Calculated properties

According to hybrid DFT (HSE06), the (001) surface of SrSi2-type barium silicide (thickness t = 8.3 Å) has a computed energy band gap of 0.00 eV. As measured, bulk BaSi2 (orthorhombic BaSi2 type, Pnma) has a band gap of 1.3 eV (300 K, indirect). At the EV93 level, the (010) surface of Hf2CoSi2 in C2/m (thickness t = 7.7 Å) shows a computed energy band gap of 0.00 eV. According to BEEF-vdW, the (100) surface of Zr2TiGa2 in P4/mbm (3.5 Å film) has a computed energy band gap of 0.00 eV. At the r2SCAN+SOC level, the (100) surface of Ga2AlN2P in Imm2 (thickness t = 8.5 Å) shows a computed energy band gap of 1.98 eV. At the DFT (PBEsol) level, the (110) surface of Hf2Pt2AlSb in I-42d (thickness t = 6.6 Å) shows a computed energy band gap of 0.00 eV. According to hybrid DFT (HSE06), a (10-10) slab of La3CoAl3Si2 (film thickness ~12 Å, plane indexed on the ordered lattice) has a computed energy band gap of 0.00 eV. At the DFT (r2SCAN) level, the (001) surface of MnNi5Zn6 in Immm (16.9 Å film) shows a computed energy band gap of 0.00 eV. At the SG4 level, the (100) surface of tetragonal tungsten monoboride (thickness t = 7.8 Å) shows a computed energy band gap of 0.00 eV. Experimentally, bulk WB (I41/amd) has a band gap of 0 eV (a metal, no gap). At the r2SCAN+SOC level, the (101) surface of Zr4AlAs in P4/mcc (thickness t = 4.2 Å) shows a computed energy band gap of 0.00 eV. At the TM level, BaAuGa2 in R-3m shows a computed energy band gap of 0.00 eV. At the LAK level, a 2D sheet of InGaS3 in Cmc21 (layer count 2) shows a computed energy band gap of 2.92 eV. In experiments on bulk InGaS3 (P61), the band gap is 2.73 eV (imaging spectroscopic ellipsometry). At the DFT (r2SCAN) level, the (100) surface of CaHfV2O8 in I-4m2 (thickness t = 3.5 Å) shows a computed energy band gap of 3.05 eV. At the DFT (PBEsol) level, the (110) surface of LaSb (lanthanum monoantimonide) in P4/mmm (thickness t = 14.6 Å) shows a computed energy band gap of 0.00 eV. As measured, bulk LaSb (NaCl type, Fm-3m) has a band gap of 0 eV (a metal, no gap). According to DFT (LDA), the (100) surface of La2ScTe2S2 in I4/mmm (thickness t = 9.5 Å) has a computed energy band gap of 0.00 eV. At the HISS level, SrLaO4 in Cm shows a computed energy band gap of 0.00 eV. According to hybrid DFT (HSE06), Mo2RhCo in Pmmm has a computed energy band gap of 0.00 eV.